C3H5CdCl3N2 (C2/c): theory against experiment

Volume: calculated: r2SCAN+rVV10 13.7 Å³/atom | measured: 14.01 Å³/atom (173 K, diffraction)